First-principles data

Within SCAN, a sheet of SnPt2S3Se3 in Cm (2 layers) (remark: doubtful) is found to have an ionization potential (IP) of 5.69 eV.
Within PBE, InGa2As3 (100) in Imm2 (slab thickness = 6.1 Å) is found to have an ionization potential (IP) of 4.86 eV.
Within HSE06, wurtzite AlAs (11-20) in P63mc (slab thickness = 12.0 Å) is found to have an ionization potential (IP) of 5.86 eV. Measurements on AlAs (F-43m) find an ionisation energy of 6 eV.
A freestanding sheet of Ga6Se3Te2S was studied in HSE06@PBE (remark: doubtful), where its ionization potential (IP) equals 5.98 eV.
Within LDA, the (110) surface of zinc-blende GaP in F-43m (15.4 Å film) is found to have an ionization potential (IP) of 5.41 eV. In experiments on it, the ionisation energy is 6.01 eV ((110) face).
The (100) surface of Ta2O5 in Cmmm (5.8 Å film) was studied in r2SCAN, where its ionization potential (IP) equals 6.36 eV.
Within PBE+D3, α-CaH2 (100) (slab thickness = 8.9 Å) is found to have an ionization potential (IP) of 5.68 eV.
MgHfTiO5 (100) in C2/m (slab thickness = 10.0 Å) was studied in r2SCAN, where its ionization potential (IP) equals 7.63 eV.
Within r2SCAN, ordered CdSe0.5Te0.5 (11-20) in P3m1 (slab thickness = 9.1 Å) is found to have an ionization potential (IP) of 5.85 eV.
Within PBE+D3(BJ), a freestanding sheet of Hf4PtS8Se2 in Cm (2-layer) (remark: doubtful) is found to have an ionization potential (IP) of 5.83 eV.
Ca2NCl (11-20) in R-3m (slab thickness = 9.0 Å) was studied in HSE06@PBE, where its ionization potential (IP) equals 3.56 eV.
monoclinic ZnWO4 (001) (slab thickness = 12.3 Å) was studied in PBEsol, where its ionization potential (IP) equals 7.68 eV.
ordered Zr0.5Ti0.5O2 (001) in P21212 (slab thickness = 11.4 Å) was studied in optB88-vdW, where its ionization potential (IP) equals 4.82 eV.
Within PBE0@PBE, a freestanding sheet of ordered InSe0.5S0.5 in R3m (2-layer) (remark: doubtful) is found to have an ionization potential (IP) of 6.41 eV.
The (010) surface of In3PAs2 in Imm2 (12.7 Å film) was studied in LDA, where its ionization potential (IP) equals 5.09 eV.
Sc3C2F (11-20) in P-3m1 (slab thickness = 5.0 Å) was studied in HSE06, where its ionization potential (IP) equals 3.63 eV.
Within LDA, a freestanding sheet of BiSb5Te9 in Cm (1L nanosheet) is found to have an ionization potential (IP) of 5.25 eV.
A sheet of Bi2Sb2SeTe5 in Pm (1 layer) was studied in LDA (remark: doubtful), where its ionization potential (IP) equals 5.54 eV.
Within vdW-DF-C09, Si (001) in C2/m (H-terminated 17.3 Å slab) is found to have an ionization potential (IP) of 4.89 eV.
Within PBEsol, t-LaVO4 (110) (slab thickness = 10.5 Å) is found to have an ionization potential (IP) of 7.20 eV.
A freestanding sheet of rhombohedral WS2 (3-layer) was studied in LDA (remark: doubtful), where its ionization potential (IP) equals 5.07 eV. In the lab, WS2 (R3m) shows an ionisation energy of 5.74 eV (film, 1 layer).
Within PBE, monoclinic AlNbO4 (100) in C2/m (slab thickness = 17.5 Å) is found to have an ionization potential (IP) of 7.59 eV.
A freestanding sheet of SnBiSbTe4 in R3m (2-layer) was studied in LDA (remark: doubtful), where its ionization potential (IP) equals 5.03 eV.
Within PBE, a freestanding sheet of Al2BN3 is found to have an ionization potential (IP) of 5.31 eV.